How well do first-principles methods describe NaZn2(HPO4)(PO4) (P-1)?

Volume. Calculations give 12.52 Å³/atom with r2SCAN+rVV10 and 12.79 Å³/atom with r2SCAN. Experiment gives 12.90 Å³/atom (297 K, diffraction).